Calculated properties

NaAuO2 (space group I41/amd) by HSE06 -> calculated energy band gap 3.07 eV
Mg2AlNbO6 (space group R3) by r²SCAN -> calculated energy band gap 4.17 eV
Ag2InAlSe4 (space group I-4) by r²SCAN -> calculated energy band gap 1.04 eV
Ga2Al4O9 (space group P-3c1) by HSE06 -> calculated energy band gap 6.67 eV
A-Gd2O3 by HSE06 -> calculated energy band gap 5.56 eV [experiment: Gd2O3 (cubic, Ia-3): band gap 5.4 eV]
Tl2PdSe2 (space group Pbam) by HSE06 -> calculated energy band gap 0.33 eV
La2TaNbO2N4 (space group P1) by r²SCAN -> calculated energy band gap 1.44 eV
BaMgPd2O6 (space group P-31m) by HSE06 -> calculated energy band gap 3.46 eV
Ca2Ga3Si3O12F (space group P21/m) by r²SCAN -> calculated energy band gap 4.55 eV
WO2 (space group P-6m2) by r2SCAN+rVV10 -> calculated energy band gap 1.23 eV
YAl7N8 (space group Cm) by DD-r2SCANH with spin-orbit coupling -> calculated energy band gap 5.37 eV
Zn3WN4 (space group P-43m) by HSE06 -> calculated energy band gap 3.14 eV [experiment: Zn3WN4 (Pmn21): band gap 4.0 eV (powder, diffuse reflectance)]
Ba3Bi4O12 (space group Im-3m) by r2SCAN+rVV10 -> calculated energy band gap 0.00 eV
Tl2Cu2SiTe4 (space group Ibam) by r²SCAN -> calculated energy band gap 0.00 eV
LiPt4Te4 (space group R-3m) by r2SCAN+D4 -> calculated energy band gap 0.00 eV
spinel ZnIn2O4 by HSE06 -> calculated energy band gap 2.95 eV